{"formula": "RuRh3", "case": "(100) film, about 8 Å thick, with Fe for the outermost Ru", "xc": "AM05", "work function φ [eV]": 4.68}
{"formula": "Fe1 Mn4 Ni5", "sg": "C2/m, No. 12", "xc": "r²SCAN", "total magnetic moment per atom [μB/atom]": 2.29}
{"formula": "La2Au4Ag3", "case": "(001) film, about 7 Å thick (on the ordered crystal's own axes), with Cu for the outermost Au", "xc": "r²SCAN", "DOS within ~0.2 eV of EF [states/eV per atom]": 0.582}
{"formula": "tetragonal strontium titanium oxide", "case": "tungsten substituting for titanium, 1 in 8", "xc": "AM05", "remark": "doubtful", "calculated max. energy gap near EF [eV]": 1.841, "experiment": "undoped SrTiO3 (perovskite, I4/mcm): band gap = 3.22 eV (single crystal, 8 K, photoluminescence)"}
{"formula": "Ba2 N2 Ni1", "sg": "I4/mmm, No. 139", "xc": "r²SCAN", "largest local spin magnetic moment μ_spin [μB]": 1.083}
{"formula": "CrSi2", "sg": "Fddd", "xc": "r²SCAN", "cell length a [Å]": 4.350, "cell length b [Å]": 7.592, "cell parameter along the c axis [Å]": 8.413}
{"formula": "Sr3Mg2Au4Ga2", "sg": "P-3m1", "case": "neutral Sr vacancy (next to 6 Au and 6 Ga), 44-atom cell, from the pure elements", "xc": "optB88-vdW", "remark": "doubtful: it includes the strain energy of another functional's geometry", "defect formation energy [eV]": 3.01}
{"formula": "Fr1 Li1 Po1", "sg": "P4/nmm, No. 129", "xc": "HSE06", "E_f [eV per atom]": -1.02}
{"formula": "C3 Ni1 Zr4", "sg": "P63/mmc, No. 194", "case": "chlorine substituting for carbon (site 1 of 2), 1 in 18", "xc": "TM", "DOS within ~0.4 eV of EF [states/eV per atom]": 0.367}
{"formula": "SrAl4O7", "sg": "C2/c", "case": "Te substituting for Al (site 1 of 2), 1 in 8", "xc": "HSE06", "substitutional energy [eV]": 8.76}
{"formula": "Ag2 Au1 Mg3", "sg": "P4/mmm, No. 123", "case": "(101) slab, 9.3 Å film", "xc": "r²SCAN", "calculated VBM–CBM gap [eV]": 0.00}
{"formula": "S1 Se1 Zr1", "sg": "Pmn21, No. 31", "case": "2D sheet, 1 layer", "xc": "r2SCAN+D3(BJ)-ATM", "effective mass of electrons [m₀]": 0.69}
{"formula": "Cu1 Mg1 Sb1", "sg": "P63mc, No. 186", "case": "(10-10) slab, 3.7 Å film", "xc": "r2SCAN+SOC", "remark": "doubtful: it includes the strain energy of another functional's geometry", "specific surface energy [J m-2]": 0.82}
{"formula": "Al1 Sc2 Zn1", "sg": "P4/mmm, No. 123", "xc": "PBEsol", "B0 [GPa]": 83}
{"formula": "Ba2Mg2Ga", "sg": "C2/c", "case": "neutral Ga interstitial, 40-atom cell, from the pure elements", "xc": "rMS-RPBEl", "remark": "doubtful: it includes the strain energy of another functional's geometry", "defect formation energy [eV]": 0.20}
{"formula": "Cu1 Ni1 P2 Sr1", "sg": "I-4m2, No. 119", "case": "(100) slab, 8.0 Å film", "xc": "r²SCAN", "DOS within ~0.2 eV of EF [states/eV per atom]": 0.501}
{"formula": "Co1 Mg4", "sg": "C2/c, No. 15", "case": "(001) slab, 3.9 Å film", "xc": "HISS", "remark": "doubtful", "work function φ [eV]": 3.26}
{"formula": "Ti1 V1 Zn4", "sg": "P4/mmm, No. 123", "case": "(110) slab, 5.8 Å film", "xc": "PET-OMat-S (machine-learned potential)", "specific surface energy [J m-2]": 1.42}
{"formula": "Al3 As7 Ga4", "sg": "C2, No. 5", "case": "neutral aluminum vacancy (site 2 of 2), 56-atom cell, from the pure elements", "xc": "PET-OMat-S+D3(BJ) (machine-learned potential)", "defect formation energy [eV]": 3.20}
{"formula": "ordered Cd0.5Zn0.5Te", "sg": "P-4m2, No. 115", "case": "mercury substituting for zinc, 1 in 8", "xc": "PBEsol", "substitutional energy [eV]": 0.51}
{"formula": "monoclinic AlNbO4", "sg": "C2/m", "case": "Rh substituting for Nb, 1 in 6", "xc": "EV93", "total spin magnetic moment of the cell [μB]": 2.008, "largest local spin magnetic moment μ_spin [μB]": 0.961}
{"formula": "ZrTa2C3", "sg": "I4/mmm", "case": "neutral Zr vacancy, 30-atom cell, from the pure elements", "xc": "PBEsol", "defect formation energy [eV]": 6.33}
{"formula": "Cd1 Ge1 K2 Se4", "sg": "I-42m, No. 121", "case": "(001) slab, 16.9 Å film", "xc": "HSE06", "VBM depth below vacuum [eV]": 5.73}
{"formula": "Ag1 Au3 La4", "sg": "Pm, No. 6", "case": "barium substituting for lanthanum (site 4 of 4), 1 in 16", "xc": "HSE06", "DOS within ~0.4 eV of EF [states/eV per atom]": 0.667}
{"formula": "ordered Cs0.5Rb0.5HBr2", "sg": "I422, No. 97", "xc": "r²SCAN", "V/N [Å³/atom]": 33.0}
{"formula": "Ag2 Ca1 Se2", "sg": "P-3m1, No. 164", "case": "(11-20) slab, 6.4 Å film", "xc": "GW (G₀W₀@PBEsol)", "calculated VBM–CBM gap [eV]": 2.14}
{"formula": "VSe2", "sg": "R3m", "case": "sheet, 2 layers", "xc": "LDA", "total magnetic moment per atom [μB/atom]": 0.28}
{"formula": "Ca2FeO3Br", "sg": "P4/nmm", "case": "sheet, 2 layers", "xc": "HSE06+D3(BJ)", "remark": "not the ground state", "total magnetic moment per atom [μB/atom]": 0.71}
{"formula": "calcium pyrotantalate", "sg": "C2/m, No. 12", "case": "(110) slab, 5.4 Å film", "xc": "AM05", "remark": "doubtful: it includes the strain energy of another functional's geometry", "specific surface energy [J m-2]": 0.80}
{"formula": "Cu4 Ni4 Pd1", "sg": "I4/mmm, No. 139", "case": "(001) slab, 7.1 Å film", "xc": "PBEsol", "work function φ [eV]": 4.92}
{"formula": "ordered Zr0.75Ti0.25N", "sg": "I4/mmm, No. 139", "case": "neutral zirconium vacancy (site 1 of 2), 32-atom cell, from the pure elements", "xc": "PBEsol", "defect formation energy [eV]": 3.84}
{"formula": "PdGaAl", "sg": "I4mm", "case": "Sn substituting for Ga, 1 in 9", "xc": "r²SCAN", "DOS within ~0.4 eV of EF [states/eV per atom]": 0.224}